First-principles data

| crystal | space group | system | theory | result | expt. |
|---|---|---|---|---|---|
| Hf3Ti4N7 | R-3m, rhombohedral | - | PET-MAD-S 1.6 (machine-learned potential) | Hill-averaged shear modulus GH 144.6 GPa; E_Hill 362.6 GPa; elastic stiffness constant C11 423.1 GPa; elastic stiffness constant C12 135.1 GPa; elastic stiffness constant C13 174.2 GPa; elastic stiffness constant C33 391.3 GPa | - |
| W2MoN3 | P-6m2, hexagonal | - | MACE-MPA-0 (machine-learned potential) | Hill-averaged shear modulus GH 208.6 GPa; E_Hill 543.9 GPa; elastic stiffness constant C11 734.5 GPa; elastic stiffness constant C12 370.4 GPa; elastic stiffness constant C13 252.6 GPa; elastic stiffness constant C33 933.0 GPa | - |
| TaNbCo6 | P4/mmm, tetragonal | - | PET-OMat-S (machine-learned potential) | Hill-averaged shear modulus GH 114.1 GPa; E_Hill 290.4 GPa; elastic stiffness constant C11 307.4 GPa; elastic stiffness constant C12 164.8 GPa; elastic stiffness constant C13 165.0 GPa; elastic stiffness constant C33 307.5 GPa | - |
| MgSn7O8 | I4mm, tetragonal | - | MACE-MPA-0+D3(BJ) (machine-learned potential) | Hill-averaged shear modulus GH 22.71 GPa; E_Hill 60.42 GPa; elastic stiffness constant C11 97.56 GPa; elastic stiffness constant C12 81.63 GPa; elastic stiffness constant C13 36.45 GPa; elastic stiffness constant C33 65.66 GPa | - |
| YScInN3 | P-3m1, trigonal | P-3m1-ordered, unlike-pair fraction 33% | PET-OMat-S (machine-learned potential) | Hill-averaged shear modulus GH 95.35 GPa; E_Hill 239.4 GPa; highest phonon frequency at q = 0 for the cell used in the calculation 580.0 cm-1; energy relative to the ordered P3m1 structure 0.062 meV/atom; Hill-averaged Poisson ratio 0.255; vL (polycrystal) 6.865 km s⁻¹ | - |
| Zn4SnSiO8 | I-4, tetragonal | - | MACE-MPA-0 (machine-learned potential) | Hill-averaged shear modulus GH 33.65 GPa; E_Hill 91.60 GPa; elastic stiffness constant C11 133.5 GPa; elastic stiffness constant C12 98.73 GPa; elastic stiffness constant C13 95.58 GPa; elastic stiffness constant C33 142.9 GPa | - |
| zinc-blende ZnO | - | - | LDA+U | Hill-averaged shear modulus GH 49.03 GPa; E_Hill 134.0 GPa; elastic stiffness constant C11 198.2 GPa; elastic stiffness constant C12 152.0 GPa; elastic stiffness constant C44 80.68 GPa | ZnO (P63mc): Young's modulus 123.5 GPa (polycrystal, 298 K); ZnO (zincite, P63mc): shear modulus 44.2 GPa (polycrystal, 298 K, 99% dense, ultrasonic interferometry) |
| ScAl3O6 | R3, rhombohedral | - | MACE-MPA-0 (machine-learned potential) | Hill-averaged shear modulus GH 112.4 GPa; E_Hill 285.0 GPa; elastic stiffness constant C11 392.9 GPa; elastic stiffness constant C12 158.7 GPa; elastic stiffness constant C13 107.2 GPa; elastic stiffness constant C33 325.3 GPa | - |
| CoPdSi2 | P21/m, monoclinic | - | MACE-MPA-0 (machine-learned potential) | Hill-averaged shear modulus GH 67.92 GPa; E_Hill 179.1 GPa | - |
| gold (Au) | Fm-3m, cubic | - | PET-OMAD-S (machine-learned potential) | Hill-averaged shear modulus GH 17.57 GPa; E_Hill 50.86 GPa; elastic stiffness constant C11 176.6 GPa; elastic stiffness constant C12 152.9 GPa; elastic stiffness constant C44 22.93 GPa; Hill-averaged Poisson ratio 0.447 | shear modulus 28 GPa (fcc, 293 K), Young's modulus 80 GPa (fcc, 298 K), C11 187 GPa (single crystal, 298 K), C12 157 GPa (fcc), C44 42 GPa (fcc, 298 K), Poisson's ratio 0.42 |
| GdLaO3 | P3m1, trigonal | - | SevenNet-0 (machine-learned potential) | Hill-averaged shear modulus GH 28.60 GPa; E_Hill 79.33 GPa; elastic stiffness constant C11 190.7 GPa; elastic stiffness constant C12 124.9 GPa; elastic stiffness constant C13 78.57 GPa; elastic stiffness constant C33 140.6 GPa | - |
| HfSnS4 | R-3m, rhombohedral | - | SevenNet-0 (machine-learned potential) | Hill-averaged shear modulus GH 19.32 GPa; E_Hill 53.98 GPa; elastic stiffness constant C11 105.3 GPa; elastic stiffness constant C12 70.08 GPa; elastic stiffness constant C13 81.94 GPa; elastic stiffness constant C33 117.4 GPa | - |
| CuAu3 | Pm-3m, cubic | - | PBE | Hill-averaged shear modulus GH 26.79 GPa; E_Hill 75.29 GPa; elastic stiffness constant C11 150.2 GPa; elastic stiffness constant C12 123.3 GPa; elastic stiffness constant C44 42.37 GPa; Hill-averaged Poisson ratio 0.405 | - |
| YLuTa2O8 | C2 | - | MACE-MPA-0 (machine-learned potential) | Hill-averaged shear modulus GH 71.05 GPa; E_Hill 185.3 GPa; Hill-averaged Poisson ratio 0.304; vL (polycrystal) 5.460 km s⁻¹; speed of sound (shear waves, polycrystal) 2.898 km s⁻¹; Debye temperature from elastic wave velocities 417.4 K | - |
| barium titanate (BaTiO3) | Pm-3m, cubic | in the unit cell of BaTaO3 | PBE | Hill-averaged shear modulus GH 90.72 GPa; E_Hill 218.9 GPa; elastic stiffness constant C11 213.7 GPa; elastic stiffness constant C12 79.66 GPa; elastic stiffness constant C44 111.1 GPa | unstrained BaTiO3 (cubic, Pm-3m): Young's modulus 120 GPa (ceramic, above Tc), C11 214 GPa, C12 140 GPa, C44 119 GPa; unstrained BaTiO3 (tetragonal, P4mm): shear modulus 67 GPa (polycrystal, 293 K, isotropic average from single-crystal data) |
| Ge | P43212 | - | PBE | Hill-averaged shear modulus GH 42.45 GPa; E_Hill 100.0 GPa; total energy per atom referenced to the hexagonal diamond (lonsdaleite) phase 116.7 meV/atom; Hill-averaged Poisson ratio 0.178; Vickers hardness (empirical model) 6.409 GPa | Ge (Fd-3m): Young's modulus 131.6 GPa (isotropic aggregate from single-crystal data), Poisson's ratio 0.28, microindentation hardness 800 kgf/mm² (single crystal); Ge (cubic, Fd-3m): shear modulus 53.82 GPa (298 K) |